Simulation summary

We ran MACE-MPA-0+D3(BJ) (machine-learned potential) on HfPtSe4 (P2/m) (remark: without LO-TO splitting) and found that its highest Γ-point phonon frequency is 206 cm^-1.
We ran DFT-PBEsol on ordered Hf0.5Ti0.5 (R-3m) and found that its electronic DOS in a window of about ±0.2 eV centered on the Fermi energy is 1.620 states/eV per atom, its mean Fermi velocity ⟨vF⟩ is 3.782 10⁵ m/s and its ΔE relative to C2 is 93.93 meV per atom.
We ran BLYP on SrSc2NbO6 (R32) (at 3 GPa) and found that its DOS at EF is 0.601 states/eV per atom.
When ordered Sn0.375Ge0.625 (Pm) is calculated with DFT-r2SCAN, the volume per atom is 27.5 Å3/atom.
We ran DFT-PBEsol on LiDyPd4 (F-43m) and found that its theoretical electronic band gap is 0.00 eV.
We ran DFT-PBEsol on Cd2ZnSeTe2 (P3m1) and found that its elastic stiffness coefficient c44 is 14.26 GPa.
We ran PBEsol+U on HfTiO4 (P21/c) and found that its volume per atom is 11.4 Å3/atom.
We ran DFT-PBEsol on hexagonal diamond Si (P6_3/mmc) (biaxial ε∥ = -1.5%, (0001) plane) (remark: doubtful) and found that its mean high-frequency relative permittivity is 13.44. Experimentally, Si (phase not stated) has an electronic permittivity of 12 (n-type, from image-force lowering at Au contacts; same value as infrared optical (3-15 um), Schottky barrier photoelectric threshold).
We ran DFT-PBEsol on AlTaO4 (Pbcn) and found that its length of lattice vector a is 4.474 Å, its cell parameter along the b axis is 11.30 Å, its unit cell dimension c is 4.767 Å, its crystal density is 7.495 g cm⁻³, its avg. NN distance rNN is 1.891 Å and its minimum first-shell distance around Al is 1.878 Å. Measurements on it find a = 4.473, b = 11.308, c = 4.775 Å (diffraction, on the paper's own axes) and a density of 7.47 g/cm³ (alumotantite).
We ran DFT-PBEsol on SnAl2HfO6 (P4/mmm) (remark: doubtful) and found that its hole conductivity effective mass (directional harmonic mean) is 0.366 mₑ.
We ran PBE+SOC on GaScN2 (P4/mmm) and found that its theoretical electronic band gap is 0.00 eV.
We ran DFT-r2SCAN on CsRbMnCl4 (I4mm) (spins alternating (101) planes) and found that its theoretical electronic band gap is 3.19 eV.
We ran rev-vdW-DF2 on SbBAs2 (P3m1) and found that its formation enthalpy is 0.37 eV per atom.
When Rb2PbCdCl6 (P4/mmm) is calculated with DFT-PBEsol, the formation enthalpy is -1.48 eV per atom.
When ordered BaZr0.5Ti0.5O3 (P4/mmm) (under uniaxial strain of +1% in the [001] direction) is calculated with DFT-PBEsol, the volume per atom is 13.6 Å3/atom.
We ran LAK on HfAlC2 (R-3m) (biaxial ε∥ = +2%, (0001) plane) and found that its electronic DOS in a window of about ±0.2 eV centered on the Fermi energy is 0.489 states/eV per atom, its mean Fermi velocity ⟨vF⟩ is 4.732 10⁵ m/s, its energy relative to the unstrained structure is 11.74 meV per atom and its ⟨σ∥⟩ (tension positive) is 8.355 GPa.
When ordered Cd0.75Zn0.25Se0.25Te0.75 (R3m) is calculated with DFT-PBE, the me* is 0.05 mₑ.
When a two-dimensional (2D) nanosheet of Bi5SbTe9 (under an in-plane biaxial strain of +1%) is calculated with DFT-PBEsol, the theoretical lowest direct band-gap energy E_dir is 1.101 eV.
When ordered Ga0.5Al0.5N (Cm) is calculated with MACE-MPA-0 (machine-learned potential), the volume per atom is 11.2 Å3/atom.
We ran SCAN on Sr2CoWO6 (Fm-3m) and found that its magnetic moment is 0.30 μB/atom.
We ran PBE+D3(BJ) on ordered In0.25Ga0.75Te (P3m1) (under biaxial strain of +4.5% in the (0001) plane, other dimensions fixed) and found that its avg. NN distance rNN is 2.669 Å, its minimum first-shell distance around In is 2.640 Å and its longest In bond length in the first coordination shell is 2.861 Å.
We ran DFT (LDA) on WVSe4 (P-6m2) and found that its magnetic moment is 0.12 μB/atom.
We ran DFT-PBE on IrCo2Ag (P3m1) and found that its formation enthalpy is 0.21 eV per atom.
When a two-dimensional (2D) nanosheet of InS (uniaxial strain εyy = -0.75%, y in-plane and ⊥ shortest lattice vector) is calculated with DFT-r2SCAN, the EA is 4.50 eV.
We ran DFT (LDA) on CdMnS2 (Cm) (-2.4% uniaxial strain along [010]) and found that its maximum local spin moment is 4.457 μ_B.
We ran HSE06@PBE on K2HgO2 (I4/mmm) (+1% uniaxial strain along [110]) and found that its theoretical lowest direct band-gap energy E_dir is 3.786 eV.
When InSn (P6_3/mmc) (biaxial ε∥ = -1%, (11-20) plane) is calculated with DFT (LDA) (remark: doubtful), the electronic DOS in a window of about ±0.2 eV centered on the Fermi energy is 0.559 states/eV per atom and the mean Fermi velocity ⟨vF⟩ is 10.51 10⁵ m/s.
When hcp Ag (P6_3/mmc) is calculated with SevenNet-l3i5 (machine-learned potential), the total energy with respect to the face-centered cubic phase is 5.29 meV per atom.
When In2Ga2Sb3P (R3m) is calculated with PBEsol+D3(BJ), the DOS at EF is 0.110 states/eV per atom.
When Au3Cu (Pm-3m) (+1% biaxial strain in the (001) plane) is calculated with DFT-PBE (remark: without LO-TO splitting), the highest Γ-point phonon frequency is 151 cm^-1.
When ZrPdTe2S2 (P2/m) is calculated with PET-OMat-S (machine-learned potential), the formation enthalpy is -0.60 eV per atom.
When hexagonal Co2Ge (P63/mmc) is calculated with WC, the electronic DOS in a window of about ±0.2 eV centered on the Fermi energy is 1.107 states/eV per atom.